Simulation summary

Cs$_3$MnO$_3$ (space group P1, No. 1), Rb$_{Cs}$ (5-fold site), 1 in 12 | r2SCAN | cell length a 6.977 Å | unit-cell parameter b 7.351 Å | c-axis lattice parameter 7.328 Å | mean dopant–neighbour distance over the 5 closest atoms 2.968 Å | atomic volume change ΔΩ/Ω$_0$ -1.383 %
CdHg$_3$Se$_4$ (space group I$\bar{4}$2m, No. 121) | r2SCAN | cell length a 6.219 Å | c-axis lattice parameter 12.18 Å
Sc3Pd2In4 (space group P3) | r2SCAN | cell length a 7.716 Å | c-axis lattice parameter 3.563 Å
TaW2MoSe8 (space group Cm), Te substituting for Se (site 8 of 8), 12.5% Te | r²SCAN+D3(BJ) | cell length a 26.90 Å | unit-cell parameter b 3.370 Å | c-axis lattice parameter 5.836 Å | mean dopant–neighbour distance over the 3 closest atoms 2.732 Å | atomic volume change ΔΩ/Ω$_0$ 3.241 %
InAlSe3, sheet | r2SCAN | cell length a 3.931 Å | vertical distance between the top and bottom atoms 6.428 Å
double perovskite Ba$_2$YSbO$_6$ | PBEsol | cell length a 8.398 Å; vs measured: a = 8.403 Å
Ta2GaC MAX phase (space group P63/mmc), Ag substituting for Ta, 1 in 16 | r2SCAN | cell length a 3.107 Å | c-axis lattice parameter 13.66 Å | mean dopant–neighbour distance over the 3 closest atoms 2.551 Å | atomic volume change ΔΩ/Ω$_0$ 0.800 %
HfSn$_3$Se$_8$ (space group P$\bar{1}$, No. 2), P$_{Se}$ (site 1 of 4), 1 in 16 | rVV10 | cell length a 3.913 Å | unit-cell parameter b 6.866 Å | c-axis lattice parameter 12.41 Å | mean dopant–neighbour distance over the 3 closest atoms 2.660 Å | atomic volume change ΔΩ/Ω$_0$ -1.225 %
Ba$_2$Cu$_6$P$_3$ (space group P$\bar{6}$2m, No. 189), Sr$_{Ba}$, 1 in 6 | r2SCAN | cell length a 7.796 Å | c-axis lattice parameter 4.119 Å | mean dopant–neighbour distance over the 9 closest atoms 3.261 Å | atomic volume change ΔΩ/Ω$_0$ -1.533 %
Cd$_2$HgZnS$_4$ (space group Pm, No. 6), In$_{Hg}$, 1 in 4 | r2SCAN | cell length a 6.721 Å | unit-cell parameter b 4.074 Å | c-axis lattice parameter 7.074 Å | mean dopant–neighbour distance over the 4 closest atoms 2.504 Å | atomic volume change ΔΩ/Ω$_0$ 1.076 %
SrCaMnSe$_3$ (space group Cmcm, No. 63), Fe$_{Mn}$, 1 in 6 | r2SCAN (remark: not the ground state) | cell length a 4.193 Å | unit-cell parameter b 13.75 Å | c-axis lattice parameter 11.13 Å | mean dopant–neighbour distance over the 4 closest atoms 2.485 Å | atomic volume change ΔΩ/Ω$_0$ -0.472 %
Ag$_2$TeSe$_4$ (space group Pbam, No. 55), P$_{Se}$ (2-fold site), 1 in 16 | r2SCAN (remark: doubtful: the cells may differ in a second way, such as a distortion that only some of them made, so their differences needn't come from the stated change) | cell length a 6.111 Å | unit-cell parameter b 14.64 Å | c-axis lattice parameter 3.925 Å | atomic volume change ΔΩ/Ω$_0$ 0.010 %
Pd$_2$SeS$_3$ (space group Pc, No. 7) | r²SCAN+rVV10 | cell length a 5.638 Å | unit-cell parameter b 7.619 Å | c-axis lattice parameter 5.545 Å | crystal density 5.410 g/cm3 | average nearest-neighbor distance 2.221 Å | conventional-cell β 90.21 deg
InGa3As2P2 (space group Pmm2) | HSE06 | cell length a 3.999 Å | unit-cell parameter b 8.039 Å | c-axis lattice parameter 5.687 Å | crystal density 4.866 g/cm3 | average nearest-neighbor distance 2.422 Å | mean bond length at the Ga site for 4-fold coordination 2.424 Å
MnB (manganese monoboride) (space group Cmcm, No. 63), Ni$_{Mn}$, 1 in 12 | r2SCAN | cell length a 2.982 Å | unit-cell parameter b 7.605 Å | c-axis lattice parameter 2.942 Å | mean dopant–neighbour distance over the 7 closest atoms 2.188 Å | atomic volume change ΔΩ/Ω$_0$ -0.006 %
ZrVPt$_6$ (space group P4/mmm, No. 123) | r2SCAN | cell length a 3.966 Å | c-axis lattice parameter 7.927 Å
Ti$_3$MoGa$_2$ (space group Cmmm, No. 65) | r2SCAN | cell length a 4.293 Å | unit-cell parameter b 12.95 Å | c-axis lattice parameter 3.371 Å | crystal density 6.717 g/cm3 | average nearest-neighbor distance 2.689 Å | minimum interatomic distance 2.648 Å
RbLiPdF$_6$ (space group P312, No. 149) | HSE06 | cell length a 5.277 Å | c-axis lattice parameter 6.183 Å | crystal density 3.484 g/cm3 | average nearest-neighbor distance 2.023 Å | minimum interatomic distance 1.904 Å
Ru2Pt2NiAl5 (space group P4/mmm) | r2SCAN | cell length a 3.039 Å | c-axis lattice parameter 14.48 Å | crystal density 9.757 g/cm3 | average nearest-neighbor distance 2.545 Å | minimum interatomic distance 2.517 Å
Pd5Cu2Sb (space group Fmmm), Zn substituting for Cu, 1 in 8 | r2SCAN | cell length a 9.216 Å | unit-cell parameter b 9.242 Å | c-axis lattice parameter 11.37 Å | mean dopant–neighbour distance over the 9 closest atoms 2.562 Å | atomic volume change ΔΩ/Ω$_0$ 0.317 %
Cd$_2$Zn$_2$SSe$_3$ (space group Amm2, No. 38), P$_{Se}$ (site 2 of 2), 1 in 12 | r2SCAN | cell length a 4.046 Å | unit-cell parameter b 8.203 Å | c-axis lattice parameter 11.84 Å | mean dopant–neighbour distance over the 4 closest atoms 2.415 Å | atomic volume change ΔΩ/Ω$_0$ -0.849 %
Cu$_4$Zn$_2$Sn$_2$TeS$_5$Se$_2$ (space group P1, No. 1), close pair | HSE06 | cell length a 7.938 Å | unit-cell parameter b 10.49 Å | c-axis lattice parameter 10.48 Å | shortest Te···Te pair distance d$_{min}$ 3.642 Å
Ni$_{12}$AlSi$_3$ (space group P4/mmm, No. 123), Pt$_{Ni}$ (site 3 of 5), 4.17% Pt | r2SCAN | cell length a 3.500 Å | c-axis lattice parameter 14.01 Å | mean dopant–neighbour distance over the 12 closest atoms 2.515 Å | atomic volume change ΔΩ/Ω$_0$ 1.910 %
TaAu$_5$, (10$\bar{1}$0) thin film, about 13 Å thick ({11-20} on the underlying hexagonal axes) | PBEsol | cell length a 4.820 Å | unit-cell parameter b 4.931 Å | average nearest-neighbor distance 2.749 Å | vertical distance between the top and bottom atoms 11.30 Å
Sr4Mg3 (space group Cmmm), In substituting for Mg, 1 in 12 | r2SCAN | cell length a 6.665 Å | unit-cell parameter b 11.66 Å | c-axis lattice parameter 7.122 Å | mean dopant–neighbour distance over the 12 closest atoms 3.670 Å | atomic volume change ΔΩ/Ω$_0$ -1.081 %
LaCu2P2, (10-11) film, about 12 Å thick (on the ordered crystal's own axes) | PBEsol | cell length a 3.930 Å | unit-cell parameter b 14.95 Å | average nearest-neighbor distance 2.419 Å | vertical distance between the top and bottom atoms 9.553 Å
InSiTe$_3$ (space group P$\bar{3}$1m, No. 162), Mn$_{Te}$, 1 in 18 | r²SCAN+D3(BJ) | cell length a 7.026 Å | c-axis lattice parameter 7.219 Å | average distance from the impurity site to its closest neighbour 2.747 Å | atomic volume change ΔΩ/Ω$_0$ -0.853 %
alpha-EuB$_3$O$_6$ | PBEsol | cell length a 9.732 Å | unit-cell parameter b 8.085 Å | c-axis lattice parameter 6.273 Å; vs measured: b = 8.033 Å (single crystal, single-crystal X-ray diffraction, on the paper's own axes)
Zn$_2$AlNO$_2$ (space group Cmc2$_1$, No. 36) | r2SCAN | cell length a 9.462 Å | unit-cell parameter b 5.530 Å | c-axis lattice parameter 5.169 Å
CaAl$_2$O$_4$ (calcium monoaluminate) (space group P2$_1$/m, No. 11), Hg$_{Al}$ (site 2 of 2), 1 in 16 | HSE06 | cell length a 5.588 Å | unit-cell parameter b 3.849 Å | c-axis lattice parameter 7.063 Å | mean dopant–neighbour distance over the 6 closest atoms 2.139 Å | atomic volume change ΔΩ/Ω$_0$ 3.219 %
Fe$_2$Co$_2$Pd$_3$Ni (space group P2/m, No. 10), Zn$_{Pd}$ (next to 4 Co, 4 Fe and 4 Pd), 1 in 12 | PBEsol | cell length a 4.524 Å | unit-cell parameter b 2.587 Å | c-axis lattice parameter 8.558 Å | mean dopant–neighbour distance over the 12 closest atoms 2.616 Å | atomic volume change ΔΩ/Ω$_0$ -0.510 %
monoclinic As2Se3 (space group P21/c), Cl substituting for Se (site 1 of 3), 1 in 24 | r²SCAN+D3(BJ) | cell length a 4.331 Å | unit-cell parameter b 9.930 Å | c-axis lattice parameter 12.81 Å | mean dopant–neighbour distance over the 2 closest atoms 2.673 Å | atomic volume change ΔΩ/Ω$_0$ -0.251 %